H4NiO2F2 in No. 12
functional: rev-vdW-DF2
largest spin moment on one atom: 1.670 μB
median energy of the optical transitions: 11.97 eV

C13H6F3I2N in No. 19, at 2 GPa
functional: r2SCAN+D3(BJ)
calculated band gap: 2.1 eV

NbMn2MgO6 in No. 1
functional: PBEsol
bulk modulus: 148 GPa

AlCoRuMo in No. 47
functional: LDA
density of states within about 0.2 eV of the Fermi level: 0.825 states/eV per atom
mean Fermi velocity: 3.286 10⁵ m/s
spin polarisation near the Fermi level: 21.41 %
shear modulus (Hill average): 77.39 GPa
Young's modulus (Hill average): 210.6 GPa
largest spin moment on one atom: 1.036 μB

SnPt2Si2 in No. 194
functional: r2SCAN+SOC
density of states within about 0.2 eV of the Fermi level: 0.261 states/eV per atom

ordered Pb2CdTe0.5S0.5Se2 in No. 5, (100)-plane biaxial strain: +1.6%, cell clamped out of plane
functional: HSE06
calculated smallest direct gap: 1.244 eV

MgHgZn2Te4 in Amm2
functional: PET-MAD-S 1.6 (machine-learned potential)
bulk modulus: 42 GPa

ZrSn2S6 in P-3m1
functional: rev-vdW-DF2
volume: 23 Å³/atom

L10 IrV
functional: LDA
volume: 13 Å³/atom
experiment: volume = 14.00 Å³/atom (diffraction)

AgCu5P in No. 123, sheared by +6.75% between the [110] and [001] axes
functional: PBEsol
reflectance at 589 nm: 61.66 %
refractive index at 589 nm: 2.100
extinction coefficient at 589 nm: 3.506
refractive index at 193 nm: 1.204
extinction coefficient at 193 nm: 1.687

NbTaCN in No. 166, [0001] axis strained by +3.6%, remaining dimensions unchanged
functional: r2SCAN
mean distance to the nearest neighbour: 2.216 Å
shortest distance from Ta to its first shell of neighbours: 2.164 Å
longest distance from Ta to its first shell of neighbours: 2.334 Å

InBr3, sheet
functional: HLE17
mean electron mass: 1.07 m_e